{"formula": "CdAl2SnO6", "sg": "P-3m1", "case": "+1.5% biaxial strain in the (0001) plane, other dimensions held", "xc": "r2SCAN+D3(BJ)", "calculated energy gap [eV]": 0.00}
{"formula": "Ni2PdIn3", "sg": "Cmmm", "case": "+3% biaxial strain in the (001) plane", "xc": "rSCAN", "volume per atom [Å³/atom]": 18.9}
{"formula": "In4Ga3AlN8", "sg": "Pm", "case": "+1.5% shear strain between [001] and [010]", "xc": "PBE", "electron band mass [m0]": 0.07}
{"formula": "fcc elemental silver", "xc": "SCAN", "K0 [GPa]": 112, "experiment": "bulk modulus = 101 GPa"}
{"formula": "CdGaGeH", "sg": "P3m1", "xc": "PBE", "volumetric mass density [g/cm³]": 5.680, "a [Å]": 4.006, "cell parameter along the c axis [Å]": 5.380, "average distance from the Cd site to its 3 nearest neighbors [Å]": 2.469}
{"formula": "ordered W0.5Mo0.5O3", "sg": "Pmm2", "case": "+1.12% shear deformation between [010] and [100]", "xc": "PBEsol", "mean nearest-neighbour distance [Å]": 1.820, "shortest O–neighbor distance in the first coordination shell [Å]": 1.721, "distance from oxygen to the furthest atom in its first coordination sphere [Å]": 1.900}
{"formula": "cubic gallium antimonide", "case": "+3% biaxial strain parallel to (001)", "xc": "SCAN", "remark": "without LO-TO splitting", "highest Γ-point phonon frequency [cm⁻¹]": 228, "experiment": "unstrained GaSb (zinc blende, F-43m): highest zone-centre phonon = 225.6 cm⁻¹ (Raman scattering)"}
{"formula": "Zr3Sn3N8", "sg": "R3", "xc": "PBE", "electron band mass [m0]": 0.29}
{"formula": "SiO2 (silicon dioxide)", "sg": "Ama2", "case": "+2% biaxial strain parallel to (100)", "xc": "PBEsol", "remark": "doubtful", "harmonic mean of the directional hole effective masses [m0]": 3.971}
{"formula": "ordered KTa0.5Nb0.5O3", "sg": "P4mm", "case": "+2% biaxial strain parallel to (001)", "xc": "PBEsol", "remark": "doubtful", "harmonic mean of the directional hole effective masses [m0]": 1.567}
{"formula": "Hf3NbN2", "sg": "Amm2", "xc": "MACE-MPA-0 (machine-learned potential)", "frequency of the lowest Γ-point optical mode (negative values denote imaginary frequencies) [cm⁻¹]": 22.07}
{"formula": "Al3Sb2Bi", "sg": "I-4m2", "xc": "optB88-vdW", "calculated energy gap [eV]": 0.62}